tetragonal Nb8Hf (I4/mmm, tetragonal) by PBEsol → volume 18 Å³/atom
monoclinic InGaTe2 (Cm, monoclinic) by LDA → formation energy -0.2 eV/atom
rhombohedral CaAg4P2 (R-3m, rhombohedral) by r²SCAN → density of states within about 0.2 eV of the Fermi level 0.078 states/eV per atom
triclinic Hf3Se3S2Te (P1, triclinic) by LDA (remark: doubtful: it includes the strain energy of another functional's geometry) → energy of mixing from Hf3Se5Te and Hf3S5Te in the R3 structure -0.222 meV/atom
trigonal InB3N3As (P3m1, trigonal) by HSEsol → theoretical band gap 0.0 eV
rhombohedral K3AuS2 (R-3c, rhombohedral) by WC (remark: doubtful: it includes the strain energy of another functional's geometry) → formation energy -1.0 eV/atom
Sc6AsPS4 (C2/m) by PBEsol → density of states within about 0.4 eV of the Fermi level 0.424 states/eV per atom
orthorhombic In5AlN6 (Pmm2, orthorhombic) by PET-OMAD-S (machine-learned potential) → formation energy -0.2 eV/atom
cubic CsHgCl3 (Pm-3m, cubic) by PBEsol+SOC (remark: without LO-TO splitting) → highest zone-center phonon frequency 219 cm-1
orthorhombic TiIrCu (Cmcm, orthorhombic) by HSEsol+SOC → density of states within about 0.2 eV of the Fermi level 0.498 states/eV per atom
tetragonal cupric oxide (P42/mmc, tetragonal), (100)-plane biaxial strain: +4.5% by PBEsol → volume 11 Å³/atom; vs experiment: unstrained CuO (C2/c): volume = 10.13 Å³/atom (diffraction)
Mg2TiAl (F222) by LDA (remark: doubtful: it relaxed to a cell whose proportions differ from the given one's by over 8%) → energy of mixing from Ti3Al and Mg3Al in the I4/mmm structure 173.7 meV/atom